Task: estimate the GGA-PBEsol result for CdSiO3 (P21/c) (-1% uniaxial strain along [010]).
Answer: lowest optical phonon at the zone centre (negative if imaginary) 39.41 cm⁻¹, mean electronic relative permittivity 3.415 and long-wavelength refractive index (mean over directions) 1.848
In experiments on unstrained CdSiO3 (orthorhombic), the refractive index is 1.739 (at 589 nm).

Task: estimate the r²SCAN result for Li$_2$SrCrO$_4$ (I$\bar{4}$2m, tetragonal).
Answer: formation energy -2.46 eV/atom

Q: What does AM05 give for ordered In$_{0.25}$Ga$_{0.75}$Sb$_{0.5}$As$_{0.5}$ (P3m1, trigonal)?
A: The volume is 27.7 Å³/atom.

Q: What does GGA-PBEsol give for ScBi$_3$Ru$_2$O$_9$ (C2/m, monoclinic) (external pressure of 5 GPa)?
A: The volume is 12.4 Å³/atom.

Q: What does HSE give for PdAg$_2$Sn$_4$ (C2/m, monoclinic)?
A: The lowest optical phonon at the zone centre (negative if imaginary) is 52.70 cm⁻¹.

Task: estimate the HSE result for Na$_2$AuGaF$_6$ (C2/m, monoclinic) ((100) in-plane biaxial strain of +1%).
Answer: theoretical band gap 4.53 eV

Task: estimate the PET-OMat-S (machine-learned potential) result for CaFeN$_3$ (Cmcm, orthorhombic).
Answer: shear modulus (Hill average) 24.60 GPa, Young's modulus (Hill average) 68.11 GPa, Poisson's ratio (Hill average) 0.385, longitudinal speed of sound in a polycrystal 5.979 km/s, transverse speed of sound in a polycrystal 2.591 km/s and elastic Debye temperature 375.4 K

Task: estimate the r²SCAN+D3(BJ) result for C12H10Cl2ZnN2O4 (P-1) (+1.5% uniaxial strain along [100]).
Answer: energy relative to the unstrained cell 0.235 meV/atom and uniaxial stress, positive in tension 0.400 GPa

Q: What does r²SCAN give for Rb$_5$AgO$_2$Se (P4/mmm, tetragonal) (remark: doubtful)?
A: The hole mass (harmonic mean over directions) is 2.146 m_e.

Q: What does DFT-LDA give for FeCo2Ga (P4/mmm)?
A: The orbital moment of the most magnetic element is 0.081 μB.

Q: What does TM give for Ca$_3$BeN$_2$O (P4/mmm, tetragonal)?
A: The electron effective mass is 0.34 m_e.

Q: What does GGA-PBEsol give for Hf4TeSe3 (P1)?
A: The volume is 19.8 Å³/atom.

Q: What does GGA-PBEsol give for InNbO$_4$ (P2$_1$2$_1$2, orthorhombic)?
A: The volume is 12.1 Å³/atom.
Experiment gives InNbO4 (P2/c) a volume of 11.96 Å³/atom (diffraction).

Task: estimate the GGA-PBEsol result for Mg$_5$ZnS$_4$Te$_2$ (P3m1, trigonal).
Answer: formation energy -1.05 eV/atom

Task: estimate the rVV10 result for C$_{10}$H$_8$Br$_2$Fe (P2$_1$, monoclinic) (external pressure of 1 GPa).
Answer: volume 10.7 Å³/atom
As measured, C10H8Br2Fe (P21) at ambient pressure has a volume of 11.53 Å³/atom (100 K, diffraction).

Q: What does HSE06+D3 give for C$_4$H$_{10}$ (P2$_1$/c, monoclinic)?
A: The lattice constant a is 5.618 Å, the density is 0.895 g/cm³, the mean distance to the nearest neighbour is 1.093 Å, the β of the conventional cell is 105.4 °, the shortest distance from C to its first shell of neighbours is 1.091 Å and the longest distance from C to its first shell of neighbours is 1.096 Å.
In experiments on it, a = 5.708, b = 5.174, c = 7.87 Å (65 K, neutron powder diffraction, on the paper's own axes).

Task: estimate the GGA-PBEsol result for FeMn$_3$Pd$_3$ (P1, triclinic).
Answer: magnetic moment 0.00 μB/atom

Task: estimate the HSE12s result for Mg$_4$Pd$_3$Cu (Pmmm, orthorhombic) (remark: doubtful: it includes the strain energy of another functional's geometry).
Answer: energy relative to the I4/mmm order 0.338 meV/atom

Q: What does r²SCAN give for BaMg$_2$AsBi (Cm, monoclinic) (Cm ordering, 61% unlike pairs) (remark: doubtful)?
A: The electron effective mass is 0.36 m_e.

Task: estimate the GGA-PBEsol result for alpha-BeO (-3.6% strain along the [1$\bar{1}$00] axis, no transverse cell relaxation).
Answer: electron effective mass 0.61 m_e

Q: What does GGA-PBEsol give for Pd$_3$Ir (P6$_3$/mmc, hexagonal)?
A: The volume is 14.5 Å³/atom.

Task: estimate the r²SCAN result for Y$_2$MnNi$_4$As$_3$ (P$\bar{4}$m2, tetragonal).
Answer: magnetic moment 0.41 μB/atom

Task: estimate the r²SCAN+D3(BJ) result for TlGaSeTe (P-6m2) (-4.5% biaxial strain in the (0001) plane, other dimensions held).
Answer: mean distance to the nearest neighbour 2.644 Å, shortest distance from Ga to its first shell of neighbours 2.415 Å and longest distance from Ga to its first shell of neighbours 2.491 Å

Task: estimate the r²SCAN+D3(BJ) result for CO$_2$ (P4$_2$/mnm, tetragonal) (external pressure of 3 GPa).
Answer: volume 11.7 Å³/atom
As measured, CO2 (Pa-3) at ambient pressure has a volume of 14.82 Å³/atom (150 K, diffraction).

Task: estimate the PET-MAD-S 1.6 (machine-learned potential) result for AuAl (P2$_1$/m, monoclinic) (remark: doubtful: it relaxed to a cell whose proportions differ from the given one's by over 8%).
Answer: volume 17.4 Å³/atom

Q: What does PET-OMAD-S (machine-learned potential) give for LiCd$_2$InTe$_4$ (I$\bar{4}$2m, tetragonal)?
A: The shear modulus (Hill average) is 12.53 GPa, the Young's modulus (Hill average) is 33.03 GPa, the elastic constant C11 is 40.18 GPa, the elastic constant C12 is 24.54 GPa, the elastic constant C13 is 24.93 GPa and the elastic constant C33 is 42.20 GPa.

Q: What does DFT-LDA give for LaTlS$_2$ (R$\bar{3}$m, rhombohedral)?
A: The volume is 27.1 Å³/atom.

Task: estimate the v2-sregTM result for Mo$_3$PtS$_4$Te$_4$ (P2/m, monoclinic).
Answer: theoretical band gap 0.00 eV

Task: estimate the HSE result for ordered Cd$_{0.2}$Zn$_{0.8}$S$_{0.4}$Te$_{0.6}$ (Cm, monoclinic).
Answer: formation energy -0.69 eV/atom

Task: estimate the HSE result for CdB2O4 (I4/m).
Answer: theoretical band gap 4.31 eV

Task: estimate the PET-OMat-S (machine-learned potential) result for SnCd$_3$SeTe$_3$ (Amm2, orthorhombic) (strained +1.5% in shear between [100] and [010]).
Answer: energy relative to the unstrained cell 0.247 meV/atom and shear stress 0.150 GPa

Task: estimate the rMS-RPBEl result for MnCoCd$_2$ (P4/mmm, tetragonal).
Answer: volume 16.6 Å³/atom